Computed values

1. Sn2ClF3 (space group Cmcm, #63): r²SCAN+rVV10 formation energy per atom -2.13 eV/atom
2. Pb(N3)Cl (space group P21/m): r²SCAN+rVV10 (remark: without LO-TO splitting) highest Γ-point phonon frequency 2097 1/cm
3. Ta2V3Ga (space group Cm, #8): r2SCAN meta-GGA density ρ 10.76 g/cm³, E_coh 5.67 eV/atom, total DOS at the Fermi energy 0.778 per eV per atom
4. InAlTe3 (space group P61): HSE06 hybrid DFT calculated energy gap 1.58 eV
5. dolomite-type SrSn(BO3)2: HSE06 hybrid DFT calculated minimum direct band gap 6.29 eV
6. MgPd3H (space group Pm-3m, #221): PBEsol, at 300 K with vibrations finite-temperature volume V at 300 K (DFT-PBEsol, vibrations included) 12.73 Å³/atom
7. NaMgSb (space group F-43m, #216): r2SCAN meta-GGA volume per atom 27.8 Å³/atom [experimental value: NaMgSb (P4/nmm): volume = 27.57 Å³/atom (diffraction)]
8. NbCl4 (space group C2/m, #12): perturbation theory (r²SCAN) ε∞ (AMSET input) 4.3
9. CaMg2Bi2 (space group P-3m1): HSE06 hybrid DFT calculated minimum direct band gap 1.12 eV
10. ScRh2Sn (space group Fm-3m): r2SCAN meta-GGA magnetic moment 0.19 μ_B/atom
11. Li2CaIn (space group Fm-3m, #225): r²SCAN+rVV10, from the optical spectrum ħω_p (Drude) 4.20 eV
12. Ag3BiI6 (space group P312, #149): HSE06 with spin-orbit coupling proportion of conduction band edge spin polarization along one axis, HSE06 hybrid functional 43 %, HSE06 spin-splitting energy ΔE at the CBM 10 meV, HSE06+SOC band gap 1.87 eV, uniaxial share of the spin texture around the valence band maximum, calculated with HSE06 100 %, spin splitting at the top of the valence band with the HSE06 hybrid functional 4 meV, HSE06 linear spin-splitting constant α_CBM 0.20 eV Å
13. HfTi2O3N2 (space group Cmcm, #63): r²SCAN with independent particles and HSE06's gap, at long wavelengths static birefringence Δn (IPA) 0.326, n(0) (IPA) 2.47
14. Yb2InPb2 (space group Cmmm, #65): a learned potential, quasi-harmonic to first order, on a structure that the potential relaxed and DFT didn't orientationally averaged coefficient of linear thermal expansion α at 300 K from a machine-learned interatomic potential 25.8 ×10⁻⁶ K⁻¹, mean Grüneisen constant at 300 K using a machine-learned force field 1.97, (∂P/∂T)_V at 300 K from a machine-learned interatomic potential 2.97 MPa/K, αa(300 K) from a machine-learned interatomic potential 40.9 ×10⁻⁶ K⁻¹, αb (300 K, MLIP) 30.5 ×10⁻⁶ K⁻¹, MLIP-predicted c-axis CTE at 300 K 6.0 ×10⁻⁶ K⁻¹
15. TeCl4 (space group Pna21, #33): DD-r²SCANH with spin-orbit coupling calculated energy gap 3.68 eV
16. AuSiSb (space group R3m, #160): HSE06 hybrid DFT calculated energy gap 1.10 eV
17. YCl3 (space group P63/m, #176): r²SCAN+rVV10 magnetic moment 0.00 μ_B/atom
18. FeAuSe2 (space group I-42d): r²SCAN+rVV10 density ρ 7.37 g/cm³, E_coh 3.68 eV/atom
19. Cs2LiPS4 (space group C2/c), temperature: 300: r2SCAN meta-GGA maximum directional lattice thermal conductivity at 300 K from the Boltzmann transport equation with r2SCAN 0.71 W/mK, lattice contribution to the thermal conductivity at 300 K (directional average, single isotope per element, r2SCAN + BTE) 0.56 W/mK, four-phonon scattering fraction for heat-carrying modes at 300 K from the Boltzmann transport equation with r2SCAN 18 %, mean free path above which phonons carry half of the heat at 300 K (Boltzmann transport, r²SCAN) 5.4 nm
20. La2CBr (space group R-3m, #166): r²SCAN, from the Fermi surface mean plasma frequency 3.24 eV
21. Li3ScBr6 (space group C2/m, #12): r2SCAN meta-GGA formation energy per atom -1.82 eV/atom
22. BrCl (space group P4122, #91): r²SCAN+D4 magnetic moment 0.00 μ_B/atom
23. Mg9NiCu8Sn9 (space group P31m): GGA-PBEsol volume per atom 19.3 Å³/atom
24. Y2In (space group P63/mmc, #194), wavelength: 633, thickness: 10: r2SCAN meta-GGA C*ab 5, flat-surface absorptance averaged over the solar spectrum 50 %, visible light transmittance of a film 10 nm thick 33 %, energy width of the hyperbolic regime 0.00 eV, polarization-dependent reflectance difference (633 nm) 5 points
25. HfIrSn4 (space group P4/nbm), wavelength: 633, thickness: 10: GGA-PBEsol yellowness (b*) -2, C*ab 3, flat-surface absorptance averaged over the solar spectrum 42 %, visible light transmittance of a film 10 nm thick 21 %, energy width of the hyperbolic regime 0.00 eV, polarization-dependent reflectance difference (633 nm) 3 points
26. Na2BeCl4 (space group Pna21): r2SCAN meta-GGA density ρ 1.98 g/cm³, signed distance to the hull of all other phases (positive above) 45 meV per atom
27. Sn5C6Te3 (space group P3m1, #156): r²SCAN+rVV10 volume per atom 23.7 Å³/atom
28. zircon-type ErVO4: r2SCAN meta-GGA (remark: 4f levels left out) calculated energy gap 3.33 eV
29. PbSnF6 (space group R-3, #148): GGA-PBEsol density ρ 6.76 g/cm³
30. B-Ta2O5 (space group C2/c, #15): the Bethe-Salpeter equation (on r²SCAN's bands) BSE-calculated electron–hole binding energy of the lowest-lying spin-singlet exciton 0.645 eV, first bright exciton energy above S1 0.000 meV, offset above S1 of the lowest singlet exciton that is not optically dark 0.000 meV, total oscillator strength per unit volume of the lowest-energy bright exciton 0.19 per nm³, lowest bright exciton oscillator strength for optimally polarised light 0.6 per nm³, E(S1) − E(T1) 97.5 meV
31. Y2Mg2ZnN4 (space group P63/mmc, #194), temperature: 300: Boltzmann equation in PET-MAD, on a structure that the potential relaxed and DFT didn't relative weight of the Wigner coherence term in κ_lat at 300 K (BTE with an ML interatomic potential) 3 %, four-phonon scattering fraction for heat-carrying phonons at 300 K (BTE, MLIP) 4 %, mean free path above which phonons carry half of the heat at 300 K (Boltzmann transport, machine-learned potential) 35.7 nm
32. Zr3Pd4Bi4 (space group Amm2, #38): r²SCAN+rVV10 magnetic moment 0.00 μ_B/atom